Calculations on Sc3Ni2Os4 (Cmcm) with DFT-r2SCAN yield a cell volume per atom of 15.6 A^3/atom. Calculations on PbAs2Te4 (C2/m) with r²SCAN+rVV10 yield a cell volume per atom of 31.7 A^3/atom. With DFT-r2SCAN, we obtain for GdCmCd4 (P6/mmm) a cell volume per atom of 24.8 A^3/atom. Calculations on CaRh2O4 (Pnma) with DFT-r2SCAN yield a cell volume per atom of 10.8 A^3/atom. When it is measured, the volume is 10.48 Å³/atom (diffraction). Calculations on Sr3NdF9 (P4mm) with DFT-r2SCAN yield a cell volume per atom of 14.8 A^3/atom. With DFT-r2SCAN, we obtain for Mg3BeSi2O8 (R3) a cell volume per atom of 11.3 A^3/atom. Calculations on tetragonal magnesium hydride with DFT-r2SCAN yield a cell volume per atom of 10.0 A^3/atom. In experiments on MgH2 (P42/mnm), the volume is 10.27 Å³/atom (diffraction). With DFT-PBEsol, we obtain for La3GaO6 (R-3) a cell volume per atom of 15.5 A^3/atom. With DFT-r2SCAN, we obtain for LaAuAl4Ge2 (R-3m) a cell volume per atom of 20.8 A^3/atom. Calculations on BaCo(SO4)2 (R-3) with r²SCAN+U yield a cell volume per atom of 12.7 A^3/atom. Calculations on ordered Cd0.5Zn0.5SiAs2 (I-4) with DFT-r2SCAN yield a cell volume per atom of 22.7 A^3/atom. Calculations on PtBi6Te2 (P-3m1) with r²SCAN+D4 yield a cell volume per atom of 31.9 A^3/atom. With DFT-r2SCAN, we obtain for Ga2GeO5 (C2/m) a cell volume per atom of 11.6 A^3/atom. With DFT-r2SCAN, we obtain for Zr3Nb2Sn3 (P63/mcm) a cell volume per atom of 21.4 A^3/atom. With r²SCAN+rVV10, we obtain for PbBi4Se (P3m1) a cell volume per atom of 33.8 A^3/atom. Calculations on RbWSbO6 (P4122) with DFT-r2SCAN yield a cell volume per atom of 15.0 A^3/atom. Calculations on NiAs-type ScTe (P63/mmc) with DFT-PBEsol yield a cell volume per atom of 24.5 A^3/atom. With DFT-r2SCAN, we obtain for Rb3Cu5O4 (P-1) a cell volume per atom of 22.7 A^3/atom. Calculations on Na3C6S (Pmmn) with DFT-r2SCAN yield a cell volume per atom of 12.5 A^3/atom. With DFT-r2SCAN, we obtain for CsAuSi (P63/mmc) a cell volume per atom of 38.8 A^3/atom. Calculations on Y3ScSi4O14 (P2) with DFT-r2SCAN yield a cell volume per atom of 12.6 A^3/atom. Calculations on Fe2VGe (Fm-3m) with DFT-r2SCAN yield a cell volume per atom of 11.9 A^3/atom. Calculations on Rb2I4O11 (P1) with DFT-HSE06 yield a cell volume per atom of 19.3 A^3/atom. Calculations on MnSiP5 (P-1) with DFT-r2SCAN yield a cell volume per atom of 15.3 A^3/atom.